First-principles data

At the an estimate of Ce³⁺'s light (r²SCAN+U ΔSCF and a learned potential's force constants) level, triclinic CaGdTh(PO4)3 (space group No. 1) shows a Ce(III) luminescence Stokes shift (est.) of 0.61 eV and an estimated spectral width of each of the two luminescence bands of trivalent cerium at 300 K of 312 meV. According to an estimate of Ce³⁺'s light (PBEsol ΔSCF and a learned potential's force constants), rhombohedral La2SF4 (space group No. 166) has a Ce(III) luminescence Stokes shift (est.) of 0.39 eV and an estimated spectral width of each of the two luminescence bands of trivalent cerium at 300 K of 245 meV. At the an estimate of Ce³⁺'s light (r²SCAN+U ΔSCF and a learned potential's force constants) level, rhombohedral Sr3Ga2O6 (space group No. 167) (site: Sr2) shows a Ce(III) luminescence Stokes shift (est.) of 0.55 eV and an estimated spectral width of each of the two luminescence bands of trivalent cerium at 300 K of 298 meV. According to an estimate of Ce³⁺'s light (r²SCAN+U ΔSCF and a learned potential's force constants), monoclinic Ba2La(CO3)3F (space group No. 11) has a Ce(III) luminescence Stokes shift (est.) of 0.44 eV and an estimated spectral width of each of the two luminescence bands of trivalent cerium at 300 K of 262 meV.